Within DFT (LDA), Sn2GeC (space group P-4m2) is found to have an average volume per atom of 21.6 Å^3/atom. Within Stillinger-Weber (force field), trigonal ordered Cd0.5Zn0.5S (space group P3m1, no. 156) ((10-10) in-plane biaxial strain of +2%) is found to have an average volume per atom of 22.7 Å^3/atom. Within DFT-PBE, orthorhombic CGeNdNi2 (space group Cmcm, no. 63) is found to have an average volume per atom of 14.7 Å^3/atom. Within PET-OMat-S+D3(BJ) (machine-learned potential), BrCu-IV ((001) in-plane biaxial strain of +1.5%) is found to have an average volume per atom of 20.7 Å^3/atom. Experiment gives unstrained BrCu (F-43m) a volume of 23.09 Å³/atom (diffraction). Within DFT-PBEsol, trigonal C2GeSi2Sn (space group P3m1, no. 156) is found to have an average volume per atom of 15.4 Å^3/atom. Within DFT-PBEsol, Ir2CoPtAl4 (space group Cmmm) is found to have an average volume per atom of 13.1 Å^3/atom. hexagonal C2SbV (space group P63mc, no. 186) was studied in PET-OMat-S (machine-learned potential), where its average volume per atom equals 14.3 Å^3/atom. Within PET-OMat-S (machine-learned potential), monoclinic ordered Cd0.25Zn0.75S (space group Pm, no. 6) ((100) in-plane biaxial strain of -2.4%) is found to have an average volume per atom of 20.9 Å^3/atom. Within DFT (r2SCAN), monoclinic MnNbO4 (space group P2/c, no. 13) (remark: not the ground state) is found to have an average volume per atom of 10.9 Å^3/atom. trigonal S4TaW (space group P-3m1, no. 164) was studied in vdW-DF-cx, where its average volume per atom equals 18.2 Å^3/atom. Within MEAM (force field), 4H-CSi is found to have an average volume per atom of 10.4 Å^3/atom. Experimentally, CSi (24-layer polytype, R3m) has a volume of 10.37 Å³/atom (diffraction). Within DFT-PBEsol, C2Sr-I (uniaxial [110] strain of +1.5%) is found to have an average volume per atom of 18.9 Å^3/atom. In experiments on unstrained C2Sr (I4/mmm), the volume is 19.09 Å³/atom (diffraction). Within DFT-PBEsol, layered perovskite Sr2MoO4 (space group I4/mmm) is found to have an average volume per atom of 13.8 Å^3/atom. 2H-WS2 (space group P63/mmc) (at 1 GPa) was studied in GFN1-xTB (tight binding), where its average volume per atom equals 16.8 Å^3/atom. As measured, WS2 (P63/mmc) at ambient pressure has a volume of 17.68 Å³/atom (diffraction). Cd2LiGe (space group F-43m) was studied in PET-MAD-S 1.6 (machine-learned potential), where its average volume per atom equals 19.5 Å^3/atom. Within SevenNet-l3i5 (machine-learned potential), monoclinic ordered Hf0.2Zr0.8N (space group C2/m, no. 12) is found to have an average volume per atom of 12.2 Å^3/atom.